First-principles data

## TlTaF6 in R-3m
LDA results
remark: without LO-TO splitting
highest zone-center phonon frequency: 699 cm⁻¹

## ordered GaAs0.5Sb0.5 in P3m1, +2.4% [11-20] uniaxial strain
r2SCAN results
remark: without LO-TO splitting
highest zone-center phonon frequency: 254 cm⁻¹

## NaBaOH in P4/nmm
PBEsol results
remark: without LO-TO splitting
highest zone-center phonon frequency: 1050 cm⁻¹

## RhCuAl2 in P4/mmm
GAM results
remark: without LO-TO splitting
highest zone-center phonon frequency: 357 cm⁻¹

## InTlNa2I4 in P2/m
r2SCAN results
remark: without LO-TO splitting
highest zone-center phonon frequency: 133 cm⁻¹

## CuNiYLa in Amm2
PET-OMat-S (machine-learned potential) results
remark: without LO-TO splitting
highest zone-center phonon frequency: 159 cm⁻¹

## TaSi in Pnma
r2SCAN results
remark: without LO-TO splitting
highest zone-center phonon frequency: 449 cm⁻¹

## reidite (zirconium orthosilicate) in I4_1/a
PBEsol results
remark: without LO-TO splitting
highest zone-center phonon frequency: 869 cm⁻¹
measured: highest zone-centre phonon = 887 cm⁻¹ (298 K, Raman)

## Ba4N2FI in R-3m
PET-MAD-S 1.6 (machine-learned potential) results
remark: without LO-TO splitting
highest zone-center phonon frequency: 388 cm⁻¹

## In3Mg2 in R-3m
r2SCAN results
remark: without LO-TO splitting
highest zone-center phonon frequency: 235 cm⁻¹

## SnZnHg4Se4Te2 in Cm, at 4 GPa
r2SCAN results
remark: without LO-TO splitting
highest zone-center phonon frequency: 239 cm⁻¹

## ordered Cs2Te0.5Se0.5 in P4/mmm
r2SCAN results
remark: without LO-TO splitting
highest zone-center phonon frequency: 92 cm⁻¹